Calculated properties

B2 ScRu; PET-OMat (a learned potential that was trained on PBE), at its own relaxed structure and not DFT's; formation enthalpy: -0.50 eV/atom [expt.: formation enthalpy -89 kJ/mol (give or take 0.023, by direct synthesis calorimetry)]
CaZn2P2 [P-3m1, #164]; HSE06; calculated smallest direct gap: 1.87 eV
perovskite GdMnO3; r2SCAN; calculated smallest direct gap: 0.15 eV
anti-ReO3 Cu3N, geometry optimized with r2SCAN; HLE17; calculated band-gap energy: 1.02 eV [expt.: optical gap 1.92 eV (anti-ReO3, UV-vis absorption)]
V5Si3 [I4/mcm, #140]; vdW-DF2; spin magnetic moment μ_S on the vanadium atom: 0.00 μB
permingeatite (Cu3SbSe4), geometry optimized with r2SCAN; HISS; calculated band-gap energy: 0.22 eV [expt.: band gap 0.31 eV]
ZnAs2 [P21/c]; B3LYP; formation enthalpy: -0.25 eV/atom [expt.: formation enthalpy -7.6 kcal/mol, or -0.11 eV/atom (298 K)]
CdSiP2 [I-42d], on the r2SCAN structure; mBJ; calculated smallest direct gap: 2.02 eV [expt.: smallest direct gap 2.65 eV (298 K)]
CePt [Cmcm, #63]; B3LYP; formation enthalpy: -1.53 eV/atom [expt.: formation enthalpy -207.6 kJ/mol (298 K, high temperature calorimetry)]
brannerite-type MgV2O6 [C2/m, #12]; optB86b-vdW; formation enthalpy: -2.61 eV/atom [expt.: formation enthalpy -2200 kJ/mol (298 K, Kubaschewski's thermochemical tables)]
jeppeite (K2Ti6O13) [C2/m, #12]; B3LYP; unit cell dimension a: 15.797 Å; lattice constant b: 3.790 Å; unit-cell edge length c: 9.222 Å; lattice angle β: 100.40 degrees
CsSc(SeO3)2 [Pnma]; HSE06; calculated smallest direct gap: 5.92 eV [expt.: optical gap 5.2 eV (298 K, UV-vis diffuse reflectance)]
BaHgSe2 [Pmc21], on the r2SCAN+rVV10 structure; G0W0 and the Wannier-Mott model, for the lowest exciton, which may be dark or indirect (remark: with the binding by the Wannier–Mott model); calculated optical band gap: 1.79 eV [expt.: band gap 1.56 eV (optical diffuse reflectance spectroscopy)]
K2Mo2O7 [P-1]; revPBE (remark: it relaxed far from the starting structure); static ε_r: 11.0 [expt.: static permittivity 9.8 (ceramic, 298 K, microwave frequency, 94.1% dense, cold sintered at 120 C)]
perovskite HoCoO3; revPBE; unit cell dimension a: 5.527 Å; lattice constant b: 7.423 Å; unit-cell edge length c: 5.164 Å [expt.: a = 5.416, b = 7.375, c = 5.144 Å (diffraction, on the paper's own axes)]
chalcopyrite CuGaSe2; r2SCAN+D4; unit cell dimension a: 5.584 Å; unit-cell edge length c: 11.045 Å [expt.: a = 5.61, c = 11 Å (chalcopyrite, 298 K)]
zinc-blende CuBr; LDA; bulk elastic modulus: 64 GPa [expt.: bulk modulus 38.7 GPa]
LiCrGe2O6 [P21/c]; PBE+U; spin magnetic moment μ_S on the chromium atom: 2.42 μB [expt.: ordered moment 2.33 μB (monoclinic pyroxene, low-temperature, powder, for Cr, neutron diffraction)]
EuIG (Eu3Fe5O12); HSEsol; bulk elastic modulus: 171 GPa [expt.: bulk modulus 155 GPa (garnet, single crystal, 298 K, from single-crystal stiffnesses)]
Cs2In2(Te4O10)(TeO3)2 [P-1]; HSEsol; formation enthalpy: -1.31 eV/atom
Zn3In2S6 [P3m1, #156]; rev-vdW-DF2; cell volume per atom: 21.7 Å^3/atom [expt.: volume 22.29 Å³/atom (diffraction)]
half-Heusler LuPtBi; r2SCAN; crystal cohesive energy: 5.17 eV/atom
chalcopyrite CdSiAs2 [I-42d, #122]; r2SCAN+rVV10; unit cell dimension a: 5.897 Å; unit-cell edge length c: 10.887 Å [expt.: a = 5.884, c = 10.882 Å (chalcopyrite, 298 K)]
Heusler Rh2CuSn [Fm-3m]; r2SCAN; crystal cohesive energy: 4.88 eV/atom